Task: estimate the hybrid DFT (HSE06) result for ScIr2Ga (space group Fm-3m) (-1% biaxial strain parallel to (110)) (remark: without LO-TO splitting).
Answer: top zone-centre optical mode 311 cm^-1

Q: What does hybrid DFT (HSE06) give for AlInGa4P4Sb2 (space group P1)?
A: The average volume per atom is 23.8 Å³ per atom.

Task: estimate the DFT (r2SCAN) result for MAX-phase Nb2GaC (+2.4% biaxial strain parallel to (11-20)).
Answer: softest optical mode frequency at q = 0 (negative if unstable) 75.54 cm^-1

Q: What does GFN1-xTB (tight binding) give for Al6P5As (space group C222)?
A: The elastic Debye temperature θD is 453.5 K.

Task: estimate the AM05 result for Sr2CdO3 (space group I4/mmm).
Answer: softest optical mode frequency at q = 0 (negative if unstable) 18.26 cm^-1

Task: estimate the rVV10 result for Ti6Te3Se (space group Amm2).
Answer: K0 50 GPa

Task: estimate the TM result for Y2Pt3CuAl2 (space group P3m1).
Answer: calculated band gap 0.00 eV

Q: What does r2SCAN+rVV10 give for BiGeSbSe4 (space group R3m)?
A: The softest optical mode frequency at q = 0 (negative if unstable) is 36.28 cm^-1.

Task: estimate the r2SCAN+D3(BJ) result for In2BiSbS2 (space group Cm).
Answer: effective mass of electrons 0.17 m0

Q: What does hybrid DFT (HSE06) give for W3Mo5 (space group C2) (at the lattice parameters of Ta3Mo5)?
A: The calculated band gap is 0.00 eV.

Task: estimate the hybrid DFT (HSE06) result for HfZrAuCu (space group Cmm2).
Answer: calculated band gap 0.00 eV

Task: estimate the HISS result for CdHOBr (space group P6_3mc) (+3% biaxial strain parallel to (0001)).
Answer: calculated band gap 3.54 eV

Task: estimate the DFT-PBEsol result for InAl3SbAs3 (space group P3m1) (+1.5% biaxial strain parallel to (10-10)) (remark: without LO-TO splitting).
Answer: top zone-centre optical mode 355 cm^-1

Task: estimate the SOGGA result for In4GaAs3Sb2 (space group R3m).
Answer: E_f -0.06 eV atom⁻¹

Q: What does PET-MAD-S 1.6 (machine-learned potential) give for Sn5Ge2Si3 (space group Imm2)?
A: The E_f is 0.12 eV atom⁻¹.

Task: estimate the hybrid DFT (HSE06) result for PtS (space group P4_2/mmc) (pressure: 6 GPa).
Answer: average volume per atom 17.9 Å³ per atom
Experiment gives PtS (P42/mmc) at ambient pressure a volume of 18.36 Å³/atom (diffraction).

Q: What does hybrid DFT (HSE06) give for Ca2WO5 (space group C2/m) (at the lattice parameters of Sr2WO5)?
A: The calculated band gap is 3.62 eV.

Task: estimate the r2SCAN+D4 result for BaCaS2O8 (space group R-3).
Answer: effective mass of electrons 0.49 m0

Task: estimate the DFT (r2SCAN) result for Sr2SnO2SeS (space group Cm).
Answer: average volume per atom 20.8 Å³ per atom

Task: estimate the TM result for Sc6AlSnC2 (space group Fm-3m).
Answer: N(E) within ~0.4 eV of EF 0.340 states/eV per atom and ΔH_mix relative to Sc3AlC (Pm-3m) and Sc3SnC (Pm-3m) -15.53 meV/atom

Task: estimate the DFT-PBEsol result for ScAgS2 (space group P-3m1).
Answer: K0 85 GPa

Task: estimate the DFT (r2SCAN) result for V6Mn4CoPd (space group I4/mmm) (remark: doubtful; without LO-TO splitting).
Answer: top zone-centre optical mode 294 cm^-1

Task: estimate the r2SCAN+D4 result for AlGa2PAs2 (space group I-4m2) (ε_[100] = +3%, uniaxial).
Answer: average volume per atom 22.0 Å³ per atom

Task: estimate the hybrid DFT (HSE06) result for CaZnGe (space group P6_3mc) (pressure: 0.5 GPa) (remark: doubtful: it relaxed to a cell whose proportions differ from the given one's by over 8%).
Answer: N(E) within ~0.2 eV of EF 0.103 states/eV per atom